formula & space group & lab value & functional & mean atomic volume [Å3/atom] \\
\hline
Mg5BaSb4 & Pmmn & - & r²SCAN & 30.2 \\
MnTe & I4/mmm & MnTe (P63/mmc): volume = 25.20 Å³/atom (diffraction) & r2SCAN+rVV10 & 27.5 \\
LiBe2BO3F2 & C2 & - & r²SCAN & 11.5 \\
LiAg2F4 & I4/mcm & - & r²SCAN & 13.8 \\
Al2LiTe3I & Cm & - & HSEsol & 32.1 \\
Heusler AlTiPd2 & - & - & r²SCAN & 15.0 \\
KB2F7 & C2 & - & GGA-PBE & 19.9 \\
NbTe2 & P-3m1 & NbTe2 (C2/m): volume = 26.20 Å³/atom (diffraction) & r2SCAN+D4 & 28.2 \\